Simulation summary

compound, symmetry, system, functional, remark, result, measured
Fe1 Mn1 O6 Sr2, P4/mmm, (001) plane strained biaxially by +1.5%, r²SCAN+rVV10, -, max. atomic spin moment ms 3.272 μB, -
Ni1 O6 Ta2, P4₂/mnm, FM state, PBEsol+U, -, max. atomic spin moment ms 1.714 μB, "Ni1 O6 Ta2 (tri-rutile, P42/mnm): ordered moment 1.93 μB (for Ni, 2 K, neutron powder diffraction)"
HfVGeO6, P3m1, at 10 GPa, DFT-HSE06, -, max. atomic spin moment ms 1.131 μB, -
Na2 Ni2 O7 Zn4, P4₂/mnm, -, PBE+U, -, max. atomic spin moment ms 1.790 μB, -
β-H₂NiO₂, -, (0001) plane strained biaxially by -0.75%, r²SCAN+rVV10, -, max. atomic spin moment ms 1.685 μB; energy relative to the unstrained structure 0.792 meV/atom; ⟨σ∥⟩ (tension positive) -1.852 GPa, "unstrained H2NiO2 (beta, brucite type, P-3m1): ordered moment 2 μB (powder, for Ni, neutron diffraction)"
Cr2 Cs2 O7 Sb2, C2/m, -, DFT-r2SCAN, -, max. atomic spin moment ms 2.680 μB, -
As1 Br1 Mn2, P3m1, pressure: 4 GPa, DFT-HSE06, -, max. atomic spin moment ms 3.938 μB, -
Co3 Li1 Mg2 O8, R3m, -, LAK, -, max. atomic spin moment ms 2.636 μB, -
ilmenite-type MnGeO₃, -, -, r²SCAN+rVV10, -, max. atomic spin moment ms 4.496 μB, "ordered moment 4.6 μB (for Mn, 4.2 K, time-of-flight neutron powder diffraction)"
Fe1 O7 V3, R-3, -, DFT-r2SCAN, -, max. atomic spin moment ms 3.960 μB, -
C2 Ir5 Mn2 Ti1, P4/mbm, -, DFT-PBE, -, max. atomic spin moment ms 3.980 μB, -
Cr1 F7 K2 Mg1, Imma, -, PBE+U, -, max. atomic spin moment ms 2.910 μB, -
B9 La7 Ni4, C2/m, -, DFT-PBE, -, max. atomic spin moment ms 0.000 μB, -
Co1 Ge1 Lu1, Pnma, -, DFT-PBE, -, max. atomic spin moment ms 0.000 μB, -
O8 Ti3 V1, C222, -, DFT-r2SCAN, -, max. atomic spin moment ms 0.912 μB, -
Ge2 Mg3 Mn1 O8, P2₁/c, -, PBE+U, -, max. atomic spin moment ms 4.620 μB, -
HgBa2CoO4, P4/mmm, +1.5% uniaxial strain along [100], HSEsol, -, max. atomic spin moment ms 2.566 μB, -
rutile-type NiF₂, -, (001) plane strained biaxially by +2.4%, PBE+U, -, max. atomic spin moment ms 1.870 μB; energy relative to the unstrained structure 5.620 meV/atom; ⟨σ∥⟩ (tension positive) 3.638 GPa, "unstrained NiF2 (tetragonal, P42/mnm): ordered moment 2 μB (for Ni, 23 K)"
spherocobaltite (CoCO₃), -, +3% strain applied along the [0001] axis, DFT-PBEsol, -, max. atomic spin moment ms 2.502 μB, -
Ca2Cr2O5, Pbam, +1% biaxial strain in the (001) plane, DFT-PBEsol, not the ground state, max. atomic spin moment ms 2.179 μB; energy relative to the unstrained structure 1.290 meV/atom; ⟨σ∥⟩ (tension positive) 1.714 GPa, -
Ni2V2Ta2O9, P-3c1, -, DFT-r2SCAN, -, max. atomic spin moment ms 2.480 μB, -
Al1 Fe1 La2 O6, P4/mmm, -, DFT-PBEsol, doubtful, max. atomic spin moment ms 2.067 μB, -
Al1 Cr4 Cu1 S8, F-43m, (111) plane strained biaxially by +2%, DFT-PBEsol, -, max. atomic spin moment ms 2.868 μB; energy relative to the unstrained structure 6.970 meV/atom; ⟨σ∥⟩ (tension positive) 3.396 GPa, "unstrained Al1 Cr4 Cu1 S8 (F-43m): ordered moment 2.2 μB (for Cr, 2 K, powder neutron diffraction)"
MnNi3F8, P2/m, -, DFT-PBEsol, -, max. atomic spin moment ms 4.401 μB, -
Hg1 Mn1 Te2, P-4m2, (001) plane strained biaxially by -0.75%, DFT-PBE, -, max. atomic spin moment ms 4.085 μB; energy relative to the unstrained structure 0.438 meV/atom; ⟨σ∥⟩ (tension positive) -0.266 GPa, -
Cd1 Mn3 Te4, P-3m1, -, LDA+SOC, -, max. atomic spin moment ms 4.022 μB, -
Co1 Ir3 O12 Rb6, R-3, -, DFT-r2SCAN, -, max. atomic spin moment ms 1.070 μB, -
Sr2Mn7F18, P-1, -, PBE+U, -, max. atomic spin moment ms 4.670 μB, -
Ge1 Mn1 Te2, Pmmm, -, DFT-PBEsol, -, max. atomic spin moment ms 4.055 μB, -
O6 Ru1 Sr2 Ti1, I4/m, -, DFT-HSE06, -, max. atomic spin moment ms 1.184 μB, -
cubic perovskite SrFeO₃, -, FM state, DFT-HSE06, -, max. atomic spin moment ms 3.691 μB, "SrFeO3 (cubic perovskite, Pm-3m): ordered moment 2.7 μB (for Fe, 77 K, stoichiometric, helical order)"
EuNi2As2, I4/mmm, +0.8% biaxial strain in the (001) plane, DFT-PBE, -, max. atomic spin moment ms 6.477 μB; energy relative to the unstrained structure 0.815 meV/atom; ⟨σ∥⟩ (tension positive) 1.047 GPa, -